First-principles data

With GGA-PBEsol, we obtain for the (010) Y6CSe5 surface (#12) (17.8 Å film) an E_vac − E_F of 2.99 eV.
Calculations on a (100) film of Sc2Ni2In (about 7 Å thick (on the ordered crystal's own axes), with Cu for the outermost Ni) with r2SCAN meta-GGA yield an E_vac − E_F of 3.62 eV.
With HSE06 hybrid DFT, we obtain for the neutral point defect V(W) (next to 4 Ta and 4 W) in TiTaW2 (#216) (32-atom cell) a density of states within about 0.4 eV of the Fermi energy of 0.753 states/eV per atom.
Calculations on Ir3Rh (I4/mmm) with BEEF-vdW yield a density of states within about 0.2 eV of the Fermi energy of 1.046 states/eV per atom.
With r2SCAN meta-GGA, we obtain for the neutral point defect V(Zn) (next to 5 Ni, 8 Zn and 1 Zr) in ZrNi5Zn7 (#5) (26-atom cell) a mean outward relaxation of the nearest neighbours around the defect of -0.025 angstrom and a maximum change in position of a host atom of 0.171 angstrom.
With r2SCAN meta-GGA, we obtain for a (100) film of IrCuZnGa (about 10 Å thick, with Au for the outermost Cu) an E_vac − E_F of 4.62 eV.
With SevenNet-l3i5 (machine-learned potential), we obtain for AcLaTl2Te4 (#10) an enthalpy of formation of -1.17 eV atom⁻¹.
Calculations on the neutral point defect V(La) in CaLa2In9 (#123) (24-atom cell, from the pure elements) with r2SCAN meta-GGA (remark: doubtful) yield a formation energy of 3.05 eV.
With DFT-LDA, we obtain for the (100) Nb5Au surface (#65) (4.6 Å film) an E_vac − E_F of 4.56 eV.
Calculations on the (001) Ni4InSn6 surface (#121) (14.1 Å film) with DFT-LDA (remark: doubtful: it includes the strain energy of another functional's geometry) yield a surface energy per unit area of 0.70 J/m².
With r2SCAN meta-GGA, we obtain for MgZnSe2 (I-42d) an enthalpy of formation of -1.15 eV atom⁻¹.
Calculations on the (010) Pb3SnS4 surface (#11) (6.2 Å film) with r2SCAN+rVV10 yield a surface energy per unit area of 0.59 J/m².
Calculations on the (110) surface of Ta2Nb5 (I4/mmm) (4.6 Å film) with PBEsol+DMFT yield a long-time d-shell moment in the paramagnet (maximum over sites) of 0.150 Bohr magnetons, a maximum equal-time d-shell moment of 1.763 Bohr magnetons and a quasiparticle mass enhancement of 1.093.
Calculations on the (010) TiGeN2O surface (#9) (12.0 Å film) with HISS yield an E_vac − E_VBM of 6.53 eV.
Calculations on the neutral point defect V(O) (4-fold site) in FeBiO4 (#65) (24-atom cell) with DFT-LDA yield a density of states within about 0.4 eV of the Fermi energy of 0.314 states/eV per atom, a degree of spin polarisation around E_F of 5.04 % and a highest spin moment of any atom of 3.914 Bohr magnetons.
Calculations on the neutral point defect C(i) in NbMo8 (#139) (27-atom cell, Nb-rich) with r2SCAN meta-GGA (remark: doubtful) yield a formation energy of 1.02 eV.
Calculations on a neutral Y vacancy (site 1 of 2) in Y2SiMoO8 (C2) (24-atom cell) with GGA-PBEsol (remark: doubtful: it relaxed to a cell whose proportions differ from the given one's by over 8%) yield a net spin magnetisation per cell of 2.999 Bohr magnetons and a highest spin moment of any atom of 0.485 Bohr magnetons.
With evGW@r2SCAN, we obtain for the point defect Pb(Ba) (8-fold site) in Ba2Sc2O5 (#123) (1 in 8) a calculated widest band gap in the vicinity of the Fermi level of 3.387 eV and a calculated HOMO-LUMO gap of 3.387 eV.
Calculations on the (110) surface of MnPd3Al4 (P4/mmm) (8.4 Å film) with HSE12 yield a magnetic moment of 0.47 μB per atom.
With PET-OMat-S (machine-learned potential), we obtain for WPt5Cu4 (#123) a bulk modulus B of 196 GPa.
With GGA-PBEsol, we obtain for the (100) surface of lithium hexafluoroplatinate(IV) (#136) (4.6 Å film) a surface energy per unit area of 1.01 J/m².
With r2SCAN meta-GGA, we obtain for the (100) surface of RuAl8 (I4/mmm) (12.6 Å film) an E_vac − E_F of 3.95 eV.
With mBEEF, we obtain for TaNbCoSi2 (#44) a density of states within about 0.4 eV of the Fermi energy of 0.556 states/eV per atom and an alloy formation enthalpy from the Immm parent compounds Nb2CoSi2 and Ta2CoSi2 of -1.108 meV per atom.
Calculations on the neutral point defect V(Zr) (next to 2 Sc and 9 Zr) in ScZr7 (#71) (24-atom cell, Zr-rich) with HSE06 hybrid DFT (remark: doubtful: it includes the strain energy of another functional's geometry) yield a formation energy of 2.04 eV.
Calculations on Heusler TiCo2Al (Fm-3m) with rSCAN yield a magnetic moment of 0.25 μB per atom. Experiment gives it a saturation moment per atom of 0.1875 μB (5 K, SQUID magnetometry).
Calculations on the (100) Ag2CuPS4 surface (#82) (11.1 Å film) with r2SCAN meta-GGA yield a calculated energy gap of 1.94 eV.
With LDA (VWN), we obtain for phosphorus (#164) a density of states within about 0.2 eV of the Fermi energy of 0.207 states/eV per atom and an average Fermi velocity of 6.840 10⁵ m/s.
With MACE-MPA-0 (machine-learned potential), we obtain for the point defect Ta(Cr) in A15 trichromium silicide (1 in 24) a ΔE_sub of 0.53 eV.
With r2SCAN+SOC, we obtain for the neutral point defect C(i) in CaAuAl4Ge2 (#166) (32-atom cell, from the pure elements) a formation energy of 3.02 eV.
Calculations on the (100) surface of CaBiO2I (I4mm) (9.9 Å film) with r2SCAN+D3(BJ) yield an electron affinity χ of 3.43 eV.
Calculations on MgLaRu (#157) with HSE06 hybrid DFT yield a density of states within about 0.4 eV of the Fermi energy of 0.448 states/eV per atom.
With GGA-PBEsol, we obtain for the neutral point defect Te(Se) in a sheet of ZrSeTe (48-atom cell, from the pure elements) a formation energy of 0.77 eV.